Simulation summary

When a (12-31)-oriented surface of catangasite (Ca3Ga3TaSi2O14) is calculated with r2SCAN, the surface energy per unit area is 1.27 J/m2.
When Ag2ZnSnS4 (I-42m) is calculated with AMSET without the carriers' screening of phonons (r²SCAN's bands fitted to HSE06's, with spin-orbit coupling), the μe (AMSET, 900 K) is 65 cm2/V·s, the (S²σ)_max (n-type, T = 900 K, AMSET) is 5.6 μW/(cm K²), the n-type Seebeck coefficient S (10¹⁹ cm⁻³, 900 K, AMSET) is -237 μV/K, the maximum figure of merit zT under electron doping at 900 K using an assumed lattice thermal conductivity is 0.39, the AMSET electron mobility along the second-best axis at 900 K is 69 cm2/V·s and the intrinsic electron–polar-phonon scattering rate at 900 K is 104.9 per ps.
When AgAlGeSe4 (I-4) is calculated with G0W0@r²SCAN, the Nv*K* (electrons, G_0W_0) is 1, the smallest principal electron effective mass (G₀W₀) is 0.21 mₑ, the G0W0 electron effective mass along the heaviest direction is 0.34 mₑ, the assured G₀W₀ conduction-band complexity factor is 1 and the assured conduction-band density of states effective mass in the G0W0 approximation is 0.22 mₑ.
We ran r2SCAN on cubic Cu2 Ge1 Li1 (Fm-3m) and found that its average volume per atom is 12.4 Å³/atom. In experiments on it, the volume is 12.78 Å³/atom (diffraction).
We ran Meep, on r²SCAN+rVV10 on orthorhombic Mg1 Pt2 Sn2 (Pmmn) and found that its wire-grid polarizer extinction ratio at 193 nm is 18.4 dB and its wire-grid transmission for the passed polarisation at 193 nm is 28 %.
When the (110) orthorhombic Ag1 Cu2 P1 S4 surface (Pmn21) is calculated with r²SCAN+rVV10, the surface energy per unit area is 0.39 J/m2.
We ran r2SCAN on cubic Co5 Ti3 (Im-3m) and found that its maximum magnetic moment on an individual atom is 1.90 μ_B, its spontaneous magnetization is 0.57 T, its absolute spin polarisation at the Fermi level is 63 % and its energy change from FM to the most stable non-FM ordering is 27 meV per magnetic atom.
When monoclinic O26 Pb11 Ta5 (C2/m) is calculated with r2SCAN, the maximum magnetic moment on an individual atom is 0.11 μ_B, the spontaneous magnetization is 0.02 T and the absolute spin polarisation at the Fermi level is 26 %.
We ran an optimally tuned hybrid (PBE-based, with a spin-orbit correction) on YAP (YAlO3) and found that its min. direct gap minus Eg (optimally tuned hybrid DFT) is 0.00 eV.
When Ba3ZnAl4 (Pmmn) is calculated with r²SCAN, from the optical spectrum, the plasma frequency of the Drude term is 2.04 eV.
We ran r2SCAN on cubic N4 Ti3 W1 (Pm-3m) and found that its elastic shear modulus is 173 GPa and its Young's modulus of elasticity is 441 GPa.
When the (321) tetragonal In1 Th2 surface (I4/mcm) is calculated with r2SCAN, the surface energy per unit area is 1.22 J/m2.
When In4As3P (Pmm2) is calculated with r2SCAN, the electron-phonon coupling strength calculated with r2SCAN at a hole concentration of 0.05 per atom is 0.185, the logarithmic average phonon frequency ω_log at 0.05 holes per atom in r2SCAN is 12.5 meV, the anisotropic Tc at a doping of 0.05 holes per atom (r2SCAN) is 0.0 K and the superconducting Tc at 0.05 holes/atom (r2SCAN) is 0.0 K.
We ran r2SCAN on the (112) tetragonal Mn1 Mo1 Nb4 surface (P4/mmm) (no spin) and found that its workfunction is 3.68 eV.
When orthorhombic P3 Tc1 (Pnma) is calculated with HSE06, the computed minimum vertical gap between the valence and conduction bands is 0.94 eV.
When the (10-11) surface of CoRu3 (P63/mmc) (no spin) is calculated with LDA, the workfunction is 4.97 eV.
When orthorhombic B4 Hf3 Mo1 W2 (Amm2) is calculated with r2SCAN, the D_calc is 13.58 g/cm³, the energy above the convex hull of competing phases is 95 meV per atom, the cohesive energy per atom is 7.14 eV atom⁻¹ and the density of states at the Fermi level is 0.27 per eV per atom.
We ran Ziman's formula (on r²SCAN's electron-phonon coupling, with PBEsol's spin-orbit correction) on rhombohedral Ga2 Sc1 Te4 (R-3m) and found that its d ln ρe-ph/dT at T = 300 K (r2SCAN, SOC-corrected where applicable) is 0.344 % per K.
When cubic Be1 Ni7 (Fm-3m) is calculated with r2SCAN, the elastic shear modulus is 101 GPa and the Young's modulus of elasticity is 261 GPa.
When Nb6Mo3Ru (P21/m) is calculated with r²SCAN+rVV10, the average volume per atom is 16.6 Å³/atom.
We ran r2SCAN on the (101) surface of Fe13Rh3 (P4/mmm) and found that its surface energy per unit area is 2.43 J/m2.
We ran r2SCAN on hexagonal Bi2 Mn1 Y6 (P-62m) and found that its maximum magnetic moment on an individual atom is 3.93 μ_B, its spontaneous magnetization is 0.06 T, its absolute spin polarisation at the Fermi level is 29 % and its energy change from FM to the most stable non-FM ordering is 120 meV per magnetic atom.
When Y4ThN4 (I4/m) is calculated with the Boltzmann equation for a metal (on r²SCAN's electron-phonon coupling, with PBEsol's spin-orbit correction), the conduction-electron mean free path at 300 K calculated with r2SCAN plus any correction for spin-orbit interaction is 5.4 nm, the r2SCAN electron-phonon resistivity at 300 K, SOC-corrected where applicable is 40.91 μΩ cm, the r2SCAN resistivity of a square wire of width 8 nm at 300 K, including any spin-orbit correction is 58.1 μΩ cm, the electron transport relaxation time τtr at 300 K (Drude model, r2SCAN, incl. any SOC correction) is 9.9 fs, the resistivity anisotropy ρ_max/ρ_min (r2SCAN, with any spin-orbit correction) is 1.10 and the minimum over directions of the phonon-limited resistivity ρ at 300 K (r2SCAN, with SOC correction if any) is 39.73 μΩ cm.
When trigonal As2 Cd1 O6 (P-31m) is calculated with PBEsol, with HSE06's band energies, the μ(m*_DOS/m0)^(3/2) for electrons is 26 cm2/V·s and the mobility of electrons parallel to the crystallographic c axis is 120 cm2/V·s.
When Na2Ge(OH)6 (P-3) is calculated with r2SCAN, the ε∞ is 2.43, the frequency of the lowest Γ-point optical mode is 122 cm-1, the highest zone-centre phonon wavenumber with the longitudinal-optical (LO) correction is 3730 cm-1 and the out-of-plane ε0 is 7.34.
We ran Boltzmann equation in PBEsol on cubic Al2 O1 Ti3 (P4132) (temperature: 300) and found that its mean frequency-normalised phonon broadening at 300 K from Boltzmann transport with the PBEsol functional is 0.40 % and its fraction of lattice thermal conductivity due to wave-like tunneling at 300 K from the Boltzmann transport equation with PBEsol is 2.00 %.
When the (01-12) trigonal Ir2 Rh7 surface (P-3m1) is calculated with r²SCAN+rVV10, the workfunction is 5.23 eV.
We ran r²SCAN+rVV10 on the (30-1) monoclinic ordered CuGaTe1.5Se0.5 surface (C2) and found that its surface energy per unit area is 0.55 J/m2.
When monoclinic ordered CdSnAs1.5P0.5 (C2) is calculated with HSEsol, the computed minimum vertical gap between the valence and conduction bands is 0.50 eV, the D_calc is 5.57 g/cm³ and the energy above the convex hull of competing phases is 2 meV per atom.
When IrSbTe (P213) is calculated with r2SCAN, the D_calc is 10.94 g/cm³, the energy above the convex hull of competing phases is -89 meV per atom and the cohesive energy per atom is 4.46 eV atom⁻¹. Measurements on it find a density of 11.2 g/cm³ (pyrite type, 298 K, ordered, X-ray density).
We ran r2SCAN on the (101) orthorhombic Ge4 Mo3 Y2 surface (Pnma) and found that its surface energy per unit area is 1.54 J/m2.
We ran HSE06 on GdScS3 (Pnma) and found that its computed minimum vertical gap between the valence and conduction bands is 2.90 eV and its computed energy gap including spin-orbit interaction is 2.77 eV. Experimentally, GdScS3 (Pnma) has a band gap of 2.1 eV (optical band gap).